[DFT (PBE)] intermetallic MgAl2(010) slab in #65, 12.6 Å film: density of states within about 0.2 eV of the Fermi energy = 0.487 states/eV per atom
[PW91] palladium nickel germanide (PdNiGe) in #129, neutral antisite Pd on the Ge sublattice (Pd_Ge), 24-atom cell (remark: doubtful): density of states within about 0.4 eV of the Fermi energy = 0.451 states/eV per atom
[DFT-LDA] HfZrS2Se2 in #8, 2D sheet, 3 layers (remark: doubtful): E_vac − E_CBM = 5.6 eV
[DFT (PBE)] TiS2 (titanium disulphide) in #164: density of states within about 0.4 eV of the Fermi energy = 0.213 states/eV per atom
[HSE06@PBE] InSbSTe2 in R3m, sheet, 3 layers: calculated band gap = 0.8 eV
[r2SCAN meta-GGA] ZnSiPAs in #9: heat of formation = -0.3 eV/atom
[r²SCAN+rVV10] tantalum tin selenide (TaSnSe4) in #10, 2D sheet, 4 layers (remark: doubtful: it includes the strain energy of another functional's geometry): cleaving energy = 0.3 J/m2
[r2SCAN meta-GGA] InI (indium monoiodide) in #63, (100) surface, 4.7 Å film: E_vac − E_CBM = 3.2 eV
[PET-OMAD-S (machine-learned potential)] HfZrTi2Ge4Si4 in C2: atomic volume = 16 Å³/atom
[DFT (PBEsol)] ordered In0.5Ga0.5N in #8: mixing enthalpy with respect to P63mc InN and P63mc GaN = 20.64 meV per atom
[PBEsol+D3] CuSnO2 in P4mm, sheet, 2 layers (remark: doubtful): electron work function = 5.1 eV
[DFT (PBEsol)] intermetallic Ta6AuAg in #200, Cu at the Ag position (Cu_Ag), 1 in 4: substitution energy = -0.5 eV
[vdW-DF-cx] SnGeSi8C10 in #6 (remark: doubtful: it includes the strain energy of another functional's geometry): mixing enthalpy with respect to R3m SnSi4C5 and R3m GeSi4C5 = 0.758 meV per atom
[DFT-LDA] B2NP(11-20) slab in #160, 5.8 Å film (remark: doubtful: it includes the strain energy of another functional's geometry): surface energy = 0.4 J/m2
[PBE0@PBE] WMo3Se2Te6 in #156: calculated max. energy gap near E_F = 1.367 eV, calculated energy gap between occupied and unoccupied states = 1.367 eV
[r2SCAN meta-GGA] ordered Ga0.4Al0.6As in #8: m_e* = 0.10 m₀
[MACE-MPA-0 (machine-learned potential)] gold indium antimonide (Au4In7Sb) in #38, neutral In monovacancy (V_In) (site 2 of 5), 24-atom cell, from the pure elements: energy of formation = 0.7 eV
[DFT (PBE)] ordered Ge0.1875Si0.8125 in #6, neutral Si monovacancy (V_Si) (site 10 of 13), 32-atom cell, Si-rich: energy of formation = 3.1 eV
[DFT (PBEsol)] lanthanum palladium antimonide (LaPd2Sb2) in #129, (100) surface, 4.6 Å film: electron work function = 4.3 eV
[DFT-LDA] hafnium titanium carbide (Hf2TiC3) in #164: density of states within about 0.4 eV of the Fermi energy = 0.158 states/eV per atom
[DFT (PBE)] Ni2GaAs in Pmn21, (100) surface, 5.1 Å film (remark: doubtful: it includes the strain energy of another functional's geometry): surface energy = 1.3 J/m2
[SevenNet-0 (machine-learned potential)] intermetallic AuTl2 in #140: atomic volume = 27 Å³/atom [observed: volume = 24.60 Å³/atom (diffraction)]
[DFT (PBEsol)] Co2HfSi2 in I4/mmm, neutral Hf vacancy, 25-atom cell, from the pure elements: energy of formation = 4.2 eV
[MACE-MPA-0 (machine-learned potential)] intermetallic RuIr(001) slab in #59, 4.7 Å film: surface energy = 3.5 J/m2